DFT-r2SCAN gives GeSiO4 [Cmmm] a formation energy of -2.3 eV per atom. MS2 gives cubic BaZrO3 (remark: doubtful: it includes the strain energy of another functional's geometry) a formation energy of -3.5 eV per atom. In the lab, it shows a formation enthalpy of -1779.5 kJ/mol (298 K). PBE+D3(BJ) predicts that Ge2S3Se [P3m1] (on the lattice of Sn2S3Se) has a theoretical band gap of 0.0 eV. PET-MAD-S 1.6 (machine-learned potential) predicts that Cs4SnPbCl12 (cesium tin lead chloride) [P4/mmm] has a volume of 32 Å³ per atom. DFT-PBE predicts that D03 Cr3Al (remark: doubtful) has a density of states within about 0.2 eV of the Fermi level of 0.356 states/eV per atom, a mean Fermi velocity of 2.148 10⁵ m/s, a spin polarisation near the Fermi level of -38.95 % and a largest spin moment on one atom of 2.148 μB. vdW-DF gives CdVO3 (cadmium vanadium oxide) [Cmcm] (remark: doubtful: the gap is so narrow that the bands may be inverted) a mean electron effective mass of 0.87 electron masses. DFT-PBE gives CSi9 [I-4] (remark: doubtful) a static dielectric constant of 14. DFT-PBEsol gives La2Mn2O7 (lanthanum manganese oxide) [Fd-3m] a mean electron effective mass of 1.18 electron masses. GFN1-xTB (tight binding) gives CuPt-ordered Ga2PAs [R3m] (+1% uniaxial strain along [11-20]) a volume of 23 Å³ per atom. DFT-r2SCAN predicts that ScCu2InO4 (scandium copper indium oxide) [C2/m] (remark: doubtful: it includes the strain energy of another functional's geometry) has a formation energy of -1.9 eV per atom. HSEsol gives a two-dimensional (2D) nanosheet of HfVS4 (hafnium vanadium sulfide) a theoretical band gap of 0.0 eV. DFT-PBE gives SmYFe8B2 (samarium yttrium iron boride) [P6/mmm] (remark: 4f levels left out) a theoretical gap between filled and empty bands at the mesh's k-points, which can be wider than the band gap (0 if under 0.1 eV) of 0.00 eV. DFT-r2SCAN predicts that zinc-blende MnN [F-43m] (-2% biaxial strain in the (110) plane) has a theoretical smallest direct gap of 0.521 eV. DFT-HSE06 gives BaS2 (barium sulfide) [C2/c] (+2.25% shear strain between [100] and [010]) a theoretical smallest direct gap of 2.579 eV. PBE+U gives intermetallic Gd2Os3Ga8Al2 [P4/mbm] a formation energy of -0.4 eV per atom. PET-OMat-S (machine-learned potential) predicts that TaNbC2 [P4/mmm] has a bulk modulus of 300 GPa. DFT-r2SCAN predicts that SnSi11 [C222] (+0.8% biaxial strain in the (001) plane) (remark: doubtful) has an energy relative to the unstrained cell of 1.473 meV/atom. DFT-r2SCAN predicts that double perovskite Ba2CoMoO6 (+1% biaxial strain in the (001) plane) has a spin polarisation near the Fermi level of -100 % and a largest spin moment on one atom of 2.724 μB. Experiment gives unstrained Ba2CoMoO6 (Fm-3m) an ordered moment of 2 μB (for Co, 4 K, neutron diffraction). DFT-PBEsol predicts that In2Ga4P5As [Cm] (-3.6% uniaxial strain along [100]) (remark: doubtful) has a mean electron effective mass of 0.10 electron masses. MACE-MPA-0 (machine-learned potential) gives Au2CuSn3 [C2/m] a volume of 22 Å³ per atom. PET-OMat-S (machine-learned potential) predicts that intermetallic ZrPd5 [F-43m] has a shear modulus (Hill average) of 59.38 GPa, a Young's modulus (Hill average) of 158.4 GPa, an elastic constant C11 of 228.0 GPa, an elastic constant C12 of 124.3 GPa, an elastic constant C44 of 65.01 GPa and a Poisson's ratio (Hill average) of 0.334. rev-vdW-DF2 predicts that S [P3_221] (+1.5% biaxial strain in the (0001) plane, other dimensions held) has a lowest optical phonon at the zone centre (negative if imaginary) of 18.36 cm⁻¹. DFT-r2SCAN predicts that CdGa2S4 (cadmium gallium sulfide) [Fd-3m] (-2.4% uniaxial strain along [001]) has an energy relative to the unstrained cell of 1.131 meV/atom and a uniaxial stress, positive in tension of -0.717 GPa. DFT-PBEsol gives Sr2HfZrO6 (strontium hafnium zirconium oxide) [P4/mmm] a volume of 14 Å³ per atom.